Calculated properties

- orthorhombic PdSi, -1% biaxial strain in the (001) plane: r²SCAN+SOC volume 14.6 Å³ per atom; vs observed: unstrained PdSi (Pnma): volume = 14.51 Å³/atom (diffraction)
- Sr2MgGa7 (C222): DFT-PBEsol volume 21.0 Å³ per atom
- Sc2PtPd (P4/mmm): WC+SOC average DOS within approximately ±0.2 eV of the Fermi level 0.631 states/eV per atom, average electron speed at the Fermi level 5.897 10⁵ m/s
- SrS2 (I4/mcm): DFT-PBEsol formation energy from the elements -1.46 eV atom⁻¹
- Fe3PtB2 (Fmm2), on the lattice of Fe3NiB2: DFT-r2SCAN mean distance to the closest neighbouring atom 2.132 Å, mean distance d_avg of the 15 nearest atoms from the Pt site 2.492 Å
- ordered MgS0.6Se0.4 (Cm): MACE-MPA-0 (machine-learned potential) Debye characteristic temperature from elastic data 307.8 K
- SeO2 (P2_12_12_1): DFT-r2SCAN theoretical electronic band gap 3.79 eV
- SnO2 (C2/m): PET-OMat-S (machine-learned potential) (remark: without LO-TO splitting) ω_max(Γ) 702 cm⁻¹; vs observed: SnO2 (P42/mnm): highest zone-centre phonon = 781 cm⁻¹ (Raman)
- TaCoCuAl (Pmm2): PBEsol+DMFT largest persistent d-electron local moment in the paramagnet 0.228 μ_B, largest instantaneous d-shell magnetic moment 1.429 μ_B
- Sc2S2O6ClF (Pm): SevenNet-l3i5+D3(BJ) (machine-learned potential) (remark: without LO-TO splitting) ω_max(Γ) 959 cm⁻¹
- MgCd2ZnSe4 (Pmm2): DFT (LDA) theoretical lowest direct bandgap 0.873 eV
- ScCu4Cd (F-43m), on the lattice of ScCu4In: MS2 theoretical electronic band gap 0.00 eV
- BaAgSi3 (I4mm): r²SCAN+SOC average DOS within approximately ±0.2 eV of the Fermi level 0.214 states/eV per atom
- In2S2Se (I41md): DFT (LDA) mh* (harmonic average over directions) 0.590 m₀, frequency of the highest optical mode at Γ in the computed cell 348.2 cm⁻¹
- Nb3Ta4Mo (P4/mmm): PET-OMat-S (machine-learned potential) softest optical mode frequency at q = 0 (negative if unstable) 33.75 cm⁻¹
- VPtSi (P63/mmc): DFT-HSE06 theoretical electronic band gap 0.00 eV
- InGaAl2Sb4 (Cm): GAM (remark: doubtful: it includes the strain energy of another functional's geometry) formation energy from the elements 0.16 eV atom⁻¹
- ordered Cd0.2Zn0.8O (R3m), +1% biaxial strain in the (0001) plane: MACE-MPA-0 (machine-learned potential) (remark: without LO-TO splitting) ω_max(Γ) 537 cm⁻¹
- CaCd3O4 (Pmmm): AM05 (remark: doubtful: the gap is so narrow that the bands may be inverted) mh* (harmonic average over directions) 0.764 m₀
- Sc2AlN3 (I4/mmm), +1.5% uniaxial strain along [001]: vdW-DF-C09 volume 10.5 Å³ per atom
- PtPd2In3 (P4/mmm): WC average DOS within approximately ±0.2 eV of the Fermi level 0.385 states/eV per atom
- Hf2GaBi3 (P-4m2), -4.5% biaxial strain in the (001) plane: DFT-r2SCAN softest optical mode frequency at q = 0 (negative if unstable) 65.39 cm⁻¹
- AlGa3Se2S2 (Pm): PET-OMat-S+D3(BJ) (machine-learned potential) B0 32 GPa
- PtAl4Si (R-3m): DFT-r2SCAN average DOS within approximately ±0.2 eV of the Fermi level 0.283 states/eV per atom, directionally averaged bare plasma frequency 5.935 eV, Drude ħω_p (ab-plane component) 6.693 eV, free-carrier plasma energy in the c direction 4.007 eV, directionally averaged resistivity–mean free path product 13.26 10⁻¹⁶ Ω m², product of resistivity and electron mean free path in the ab plane 10.69 10⁻¹⁶ Ω m²
- Ru3Al (Fm-3m): DFT-HSE06 total magnetic moment per atom 0.72 μ_B/atom
- AgAu3Sn (Cm): MACE-MPA-0 (machine-learned potential) polycrystalline shear wave velocity 0.885 km/s, Debye characteristic temperature from elastic data 112.0 K
- D022 TaPt3: DFT-HSE06 theoretical electronic band gap 0.00 eV
- Ag2ZnSiS2TeSe (Cm): r²SCAN-L me* 0.16 m₀
- Ga2AlN3 (Imm2), +2% biaxial strain in the (001) plane, other dimensions held: mBEEF theoretical lowest direct bandgap 2.697 eV; vs observed: Ga2AlN3 (alloy, P63mc): band gap = 4.09 eV (film, photoluminescence peak)
- ScInAl2N4 (P2/m): PET-MAD-S 1.6 (machine-learned potential) formation energy from the elements -1.18 eV atom⁻¹
- B5N4Sb (Imm2), on the lattice of B5N4As: DFT-HSE06 theoretical electronic band gap 0.00 eV
- CaTiZnGa (F-43m): DFT-PBEsol softest optical mode frequency at q = 0 (negative if unstable) 121.3 cm⁻¹